Within WC, Cu<sub>3</sub>Au<sub>5</sub> in I4/mmm (under uniaxial strain of -1.6% in the [110] direction) is found to have an electronic density of states near the Fermi level (within about 0.2 eV) of 0.281 states/eV per atom.
fcc Au was studied in DFT (PBE), where its elastic stiffness coefficient c<sub>44</sub> equals 30.02 GPa, its isotropic Poisson ratio (VRH) equals 0.433, its longitudinal sound speed in the polycrystalline material equals 3.088 km/s, its polycrystalline transverse sound velocity equals 1.062 km/s and its Debye temperature from elastic constants equals 137.6 K. Experimentally, it has a C44 of 42 GPa (cubic, single crystal, 296.5 K), a Poisson's ratio of 0.424 (fcc (A1)), a longitudinal speed of sound of 3.24 km/s (approximate), a transverse speed of sound of 1.2 km/s (approximate) and a Debye temperature of 165 K (fcc, 0 K, calorimetric).
Within MACE-MPA-0 (machine-learned potential), C40 TaSi<sub>2</sub> (biaxially strained by -0.75% in the (11-20) plane) is found to have an E<sub>strained</sub> − E<sub>unstrained</sub> of 3.039 meV/atom and a ⟨σ<sub>∥</sub>⟩ (tension positive) of -4.571 GPa.
Within DFT (PBE), InGa3O6 in R3 (+2.4% uniaxial strain along [0001], other dimensions held) (remark: without LO-TO splitting) is found to have a highest phonon wavenumber at q = 0 (without LO–TO splitting) of 605 cm⁻¹.
Ta<sub>2</sub>TiVC<sub>4</sub> in Pmmm (biaxially strained by +0.8% in the (010) plane) was studied in DFT (PBEsol), where its calculated energy band gap equals 0.00 eV.
GeMnAlO<sub>4</sub> in Pnma was studied in PBE+U, where its magnetic moment equals 0.00 μ_B/atom.
Within PET-OMat-S (machine-learned potential), Ti<sub>3</sub>AlB in Pm-3m is found to have a formation energy of -0.40 eV atom⁻¹.
Within PET-OMAD-S (machine-learned potential), Zr2TiGeO8 in Cm is found to have a volume of 13.1 Å³/atom.
Within PET-OMAD-S (machine-learned potential), HgZnSiS<sub>4</sub> in I-4 is found to have an incompressibility of 39 GPa.
ordered In<sub>0.5</sub>Ga<sub>0.5</sub>N in P-4m2 (biaxially strained by +0.5% in the (001) plane) was studied in DFT (PBEsol) (remark: without LO-TO splitting), where its highest phonon wavenumber at q = 0 (without LO–TO splitting) equals 607 cm⁻¹.
ordered In<sub>0.75</sub>Al<sub>0.25</sub>As in Amm2 was studied in r2SCAN meta-GGA, where its calculated energy band gap equals 0.56 eV.
tetragonal NaAlH<sub>4</sub> was studied in DFT (PBEsol), where its volume equals 10.8 Å³/atom. As measured, NaAlH4 (I41/a) has a volume of 11.92 Å³/atom (diffraction).
Within HSE06@PBE, Rb<sub>4</sub>PtPdF<sub>12</sub> in R-3m (at a pressure of 1.5 GPa) is found to have a calculated minimum direct band gap of 3.752 eV.
Within r2SCAN meta-GGA, Rb in Im-3m is found to have an electronic density of states near the Fermi level (within about 0.2 eV) of 0.817 states/eV per atom, a ⟨v<sub>F</sub>⟩ of 8.152 10⁵ m/s, a ħω_p (directional average) of 3.882 eV and a bulk resistivity × MFP, directional mean of 25.64 10⁻¹⁶ Ω m². As measured, it has a plasma energy of 3.65 eV (from optical plasma edge, core polarisation neglected).
tetragonal Tl<sub>2</sub>Ba<sub>2</sub>CuO<sub>6</sub> (biaxially strained by +0.75% in the (100) plane) was studied in DFT (PBE), where its volume equals 16.7 Å³/atom. As measured, unstrained Tl2Ba2CuO6 (Cmce) has a volume of 15.87 Å³/atom (diffraction).
Within GW (G0W0@PBE), zinc-blende GaAs in F-43m (biaxially strained by -1% in the (110) plane) is found to have a calculated minimum direct band gap of 1.422 eV. Experimentally, unstrained GaAs (F-43m) has a band gap of 1.42 eV (300 K, bulk).